Calculated properties

crystal & symmetry & system & functional & remark & result & measured \\
\hline
Cd4Zn3Te7 & Imm2 & - & HSE06 & - & calculated maximum bandgap in the neighbourhood of the Fermi energy 1.713 eV; calculated energy gap between occupied and unoccupied states 1.713 eV & - \\
Mg2Zn5O7 & R-3m & - & SevenNet-l3i5 (machine-learned potential) & - & formation energy per atom -1.70 eV atom⁻¹ & - \\
chalcopyrite zinc tin arsenide & - & Pd substituting for Sn (Pd_Sn), 1/8 substitution & HSE06 & - & calculated energy gap between occupied and unoccupied states 0.000 eV & - \\
CdSnGe2O6(001) slab & C2/c & d_slab = 5.3 Å & MACE-MPA-0 (machine-learned potential) & - & surface energy 0.34 J m⁻² & - \\
MnIr2Al4 & - & film with its surfaces parallel to the (0001) planes, film thickness ~13 Å, plane indexed on the ordered lattice & PBEsol & - & density of states N(E) averaged over approximately E_F ± 0.2 eV 0.493 states/eV per atom; spin polarization ratio near the Fermi energy -43.51 %; maximum local spin moment 3.034 μB & - \\
vanadium monoboride(110) slab & I41/amd & d_slab = 4.2 Å & PBEsol & - & work function 4.72 eV & - \\
Au7Ag2 & P-31m & neutral vacancy on the Au sublattice (V_Au) (next to 2 Ag and 10 Au), supercell size: 27 atoms & HSE06 & doubtful & density of states N(E) averaged over approximately E_F ± 0.4 eV 0.289 states/eV per atom & - \\
phosphorus pentabromide(001) slab & Pbcm & d_slab = 8.4 Å & WC & doubtful: it includes the strain energy of another functional's geometry & surface energy 0.11 J m⁻² & - \\
RhPtGe(110) slab & F-43m & d_slab = 6.1 Å & LDA & - & work function 5.41 eV & - \\
ThRh$_4$B$_4$ & P4$_2$/nmc & substitutional Ba on the Th site, 1 in every 4 substituted & PBEsol & - & ΔE_sub 2.79 eV & - \\
ZrAgPdSn & F-43m & - & HSE06 & - & atomic volume 18.6 Å³/atom & - \\
Ca3YHf2As6(010) slab & C2/m & d_slab = 11.9 Å & MACE-MPA-0 (machine-learned potential) & - & surface energy 0.95 J m⁻² & - \\
BaIrIn2(110) slab & Cmcm & d_slab = 4.1 Å & HSE06 & - & calculated bandgap energy 0.00 eV & - \\
Ca3Au8Sn3 & P-1 & - & PBEsol & - & density of states N(E) averaged over approximately E_F ± 0.4 eV 0.383 states/eV per atom & - \\
Cu17In2 & R-3m & Pb substituting for In (Pb_In), 1/4 substitution & r2SCAN & - & ΔE_sub 0.57 eV & - \\
Pt2PdIn4 & R-3m & (10-11) surface, 10.8 Å film & r2SCAN & - & surface energy 0.80 J m⁻² & - \\
SrBi2O6 & P-31m & Co substituting for Bi (Co_Bi), 1/6 substitution & PBEsol & doubtful & calculated maximum bandgap in the neighbourhood of the Fermi energy 0.709 eV & undoped SrBi2O6 (P-31m): optical gap = 2.0 eV (diffuse reflectance) \\
Sr2CaCu2 & P4/mbm & Cd substituting for Ca, 1 in 6 & PET-MAD-S 1.6 (machine-learned potential) & - & ΔE_sub -0.48 eV & - \\
TiRu3Al2 & P4/mmm & - & LDA & - & calculated bandgap energy 0.00 eV & - \\
In6NP3As2 & Pm & - & PBEsol & - & a-axis lattice constant 7.105 Å; cell length b 4.098 Å; c lattice constant 10.01 Å & - \\
chalcopyrite cadmium tin phosphide & I-42d & Ta substituting for Sn (Ta_Sn), 1/8 substitution & PBEsol & - & maximum local spin moment 0.400 μB & - \\
SrScAgSSe2 & Cmcm & neutral Li interstitial defect (Li_i), supercell size: 36 atoms & r2SCAN & - & greatest distance moved by any host atom 0.404 Å & - \\
orthorhombic iron tetraboride & - & - & SevenNet-0 (machine-learned potential) & - & atomic volume 7.2 Å³/atom & volume = 7.28 Å³/atom (diffraction) \\
Pt2AuAg8(001) slab & C2/m & d_slab = 12.2 Å & HSE06 & - & density of states N(E) averaged over approximately E_F ± 0.2 eV 0.255 states/eV per atom & - \\
MgRuPb2O6 & C2/m & - & PBEsol & - & density of states N(E) averaged over approximately E_F ± 0.4 eV 0.406 states/eV per atom; spin polarization ratio near the Fermi energy 18.45 %; maximum local spin moment 0.762 μB & - \\
ZrTiGe2O8 & Cm & neutral vacancy on the O sublattice (V_O) (site 2 of 8), supercell size: 36 atoms & MS1 & - & calculated maximum bandgap in the neighbourhood of the Fermi energy 2.382 eV; calculated energy gap between occupied and unoccupied states 2.382 eV & - \\
Al6P5As & C2 & - & r2SCAN+D3(BJ)-ATM & - & hole effective mass (harmonic mean over directions) 0.349 m₀ & - \\
RuSn2(100) slab & I4/mcm & d_slab = 12.7 Å & r2SCAN+SOC & - & work function 4.39 eV & - \\
Ti8ZnSb2 & C2/m & (001) surface, 19.1 Å film & HISS & - & work function 3.81 eV & - \\
Ru2Rh3Pt2 & C2/m & - & r2SCAN & - & formation energy per atom 0.00 eV atom⁻¹ & - \\
Nb4Pd9Pt3 & Cm & - & r2SCAN & - & density of states N(E) averaged over approximately E_F ± 0.4 eV 0.513 states/eV per atom; enthalpy of mixing ΔH_mix from the Pmmn end members NbPt3 and NbPd3 -30.78 meV per atom & - \\
Ca2Zn3Ge & Pmc21 & - & r2SCAN & - & atomic volume 20.4 Å³/atom & - \\